Computed values

* Sn2Ge2SSe3 (Pm): HSE06 computed band gap E_g 1.10 eV
* rhombohedral InGaZnO4 (R3m), P = 4 GPa: r2SCAN computed band gap E_g 1.80 eV; vs observed: InGaZnO4 (R-3m) at ambient pressure: band gap = 3.5 eV (single crystal)
* alpha-MgCl2 (R-3m), +3.6% shear strain between [1-100] and [11-20]: r²SCAN+D3(BJ) computed band gap E_g 6.42 eV; vs observed: unstrained MgCl2 (R-3m): band gap = 7.5 eV (estimated from Cl K X-ray emission and absorption spectra)
* orthorhombic ZrTiSi2O8 (C222): LDA computed band gap E_g 2.28 eV